Simulation summary

GGA-PBEsol run on rock-salt NTi, (110) face, 6.0 Å thick film finished: E_vac − EF = 3.1 eV [experiment: NTi (Fm-3m): work function = 3.75 eV]
GGA-PBEsol run on AlGaO3 in R3c, (11-20) face, 4.9 Å thick film finished: ionization potential (IP) = 6.8 eV
SevenNet-0 (machine-learned potential) run on BaS2Sn in P2_1/c finished: ΔHf = -1.3 eV per atom
GGA-PBEsol run on Ga2Te3 in R-3m, (11-20) surface, 4.1 Å film finished: ionization potential (IP) = 5.4 eV
GGA-PBEsol run on Cu2As in P4/nmm finished: a-axis lattice constant = 3.748 Å, length of lattice vector c = 5.847 Å [experiment: a = 3.788, c = 5.942 Å]
PBE+D3(BJ) run on Mo2S2SeTe in Cm, sheet, 1 layer finished: ⟨dNN⟩ = 2.480 Å, thickness d from the bottommost to the topmost atom = 3.457 Å, a-axis lattice constant = 3.271 Å, b-axis length = 5.648 Å
GGA-PBE run on chalcopyrite CuGaSe2, (110) face, 8.0 Å thick film finished: surface energy = 0.3 J/m^2
GGA-PBEsol run on alpha-AuTi3 in Pm-3m, (111) face, 11.6 Å thick film finished: surface energy = 2.0 J/m^2
GGA-PBE run on INi2P in Pmn2_1, (100) face, 7.0 Å thick film finished: E_vac − EF = 4.4 eV
GGA-PBE run on HfSe2Te2Zr in Pm, two-dimensional structure, thickness of 2 layers finished: DOS near EF (about ±0.2 eV) = 0.200 states/eV per atom
r²SCAN run on WC-type NNb, neutral interstitial boron atom (B_i), N-rich chemical potentials, 36 atoms per supercell, biaxial ε∥ = -0.8% in (0001) finished: E_form = 4.7 eV
MACE-MPA-0+D3(BJ) (machine-learned potential) run on HT-clinoenstatite MgO3Si, (001) face, 7.4 Å thick film finished: surface energy = 1.5 J/m^2
PBEsol+D3(BJ) run on Al2NP in R3m, (11-20) face, 6.9 Å thick film finished: CBM depth below vacuum = 4.0 eV
GGA-PBE run on Cd3S2Se in P3m1, neutral Cd vacancy (next to 3 S and 1 Se), 24-atom cell (remark: doubtful: the moment doesn't fit the electron count, so bands are partly filled on this k-mesh) finished: calculated width of the largest electronic gap close to EF = 1.026 eV, calculated electronic gap between occupied and empty levels = 0.000 eV
GGA-PBEsol run on AlGeNa in P4/nmm, neutral germanium on the aluminum site (GeAl), periodic cell with 24 atoms finished: DOS near EF (about ±0.4 eV) = 0.191 states/eV per atom
r²SCAN run on S5Te3V2W2 in Cm, neutral vacant vanadium site (Va_V) (site 2 of 2), periodic cell with 24 atoms finished: DOS near EF (about ±0.4 eV) = 0.459 states/eV per atom